With DFT (PBEsol), we obtain for an orthorhombic Cd₂SnO₄(010) slab (10.0 Å thick) a calculated band gap of 0.68 eV. When BaZr0.5Sn0.5O3 (alloy, Pm-3m) is measured, the band gap is 4.2 eV (UV-vis diffuse reflectance at room temperature). Calculations on Ba₂ZrSnO₆ [Fm3̄m] with PBE0@PBE yield a calculated band gap of 6.68 eV. With RPBE, we obtain for a BeZnSe₂(112̄0) slab [P3m1] (3.9 Å thick) a calculated band gap of 3.69 eV. Calculations on CsSrBr3 [Pnma] with revPBE+D3(BJ) yield a calculated band gap of 4.93 eV. As measured, bulk C (diamond, Fd-3m) has a band gap of 5.3 eV (0 K). Calculations on the (111) surface of C [Fd-3m] (10.3 Å film, hydrogen-capped) with HSE06@PBE yield a calculated band gap of 3.47 eV. Calculations on ordered Si₀.₇₅Ge₀.₂₅ [Fmm2] with r2SCAN meta-GGA yield a calculated band gap of 0.32 eV. Calculations on CaMg3F8 [Pm-3m] with DFT (PBE) yield a calculated band gap of 6.37 eV. Calculations on cubic perovskite RbMnF₃ with HSE06 hybrid DFT (remark: not the ground state) yield a calculated band gap of 4.22 eV. In the lab, bulk Si (Fd-3m) shows a band gap of 1.11 eV (indirect). Calculations on the (001) surface of Si [C2/m] (4.7 Å film, hydrogen-capped) with HSE06 hybrid DFT yield a calculated band gap of 2.67 eV. With HSE06@PBE, we obtain for ordered SnS₁.₅Se₀.₅ [P2₁/m] a calculated band gap of 1.64 eV. In experiments on bulk In2Ge2O7 (C2/m), the band gap is 4.43 eV. Calculations on a monoclinic In₂Ge₂O₇(110) slab (16.0 Å thick) with optB88-vdW yield a calculated band gap of 1.41 eV. Calculations on NaPb₂LaTi₄O₁₂ [P4̄2m] with DFT (PBE) yield a calculated band gap of 1.75 eV.